hexagonal MnCrGe (P63/mmc, #194); PBEsol+DMFT; largest paramagnetic-state d-shell local moment at long times: 1.068 μ_B; max. d-shell μ_inst: 2.224 μ_B; mass enhancement m*/m: 2.112
trigonal Zr3Se2Te4 (P-3m1, #164), -2.25% biaxial strain in the (0001) plane, other dimensions held; rVV10; density of electronic states g(E) within roughly 0.2 eV on either side of the Fermi level: 0.321 states/eV per atom; strain-induced change in total energy: 8.661 meV per atom; mean biaxial stress (tension positive): -2.203 GPa
tetragonal Cu2ZnGeSe4 (I-4, #82); DFT (PBEsol); enthalpy of formation: -0.34 eV/atom
trigonal ordered InTe0.5Se0.5 (P-3m1, #164); r2SCAN+D3(BJ); enthalpy of formation: -0.54 eV/atom
tetragonal Cd5HfSc4 (P4/mmm, #123); r2SCAN meta-GGA; density: 7.071 g/cm3; mean nearest-neighbor separation: 3.036 Å; a: 3.495 Å; lattice parameter c: 17.70 Å; average nearest-neighbor distance at the 8-coordinate Hf site: 3.028 Å
hexagonal Co3Mn (P63/mmc, #194); DFT (PBEsol) (remark: doubtful); mean atomic volume: 10.2 Å³ per atom
Bi2Se3 (C2/m), at 1 GPa; rev-vdW-DF2; mean atomic volume: 27.4 Å³ per atom; vs expt.: Bi2Se3 (R-3m) at ambient pressure: volume = 28.38 Å³/atom (diffraction)
cubic manganese monogermanide (P213, #198), -1.5% uniaxial strain along [001]; HSE12s; computed band-gap energy: 0.00 eV; vs expt.: unstrained MnGe (P213): band gap = 0 eV (a metal, no gap)
tetragonal RhRb3O4 (I4/mmm, #139), -3% uniaxial strain along [100]; HSE06 hybrid DFT; computed band-gap energy: 1.08 eV
monoclinic Ga2NP (Cm, #8); r2SCAN meta-GGA (remark: doubtful: the result may have an error that comes from the set-up or the analysis); first-shell ⟨d⟩ at the Ga site: 2.066 Å
monoclinic Al3Cu2CoZrScLi (Pm, #6); BEEF-vdW; computed band-gap energy: 0.00 eV
tetragonal Ni3CoV2 (P4/mmm, #123); DFT (PBEsol); C12: 78.82 GPa; C13: 176.6 GPa; C33: 347.9 GPa; C44: 150.4 GPa; ν_VRH: 0.309; longitudinal wave velocity of the polycrystalline aggregate: 6.556 km/s
ZnHg5S2Te4 (P3m1); Stillinger-Weber (force field); lowest optical phonon frequency at Γ (imaginary shown as negative): 20.10 cm-1
CrMoAs2 (Pmc21), at 12 GPa; HSE12s; mean atomic volume: 13.9 Å³ per atom
tetragonal SnAlV4 (I422, #97); HSE06 hybrid DFT (remark: without LO-TO splitting); highest Γ-point phonon frequency: 455 cm-1
Heusler-type trimanganese silicide, +1% uniaxial strain along [111], other dimensions held; MACE-MPA-0 (machine-learned potential); strain-induced change in total energy: 1.064 meV per atom; stress along the uniaxial loading direction (positive for tension): 3.089 GPa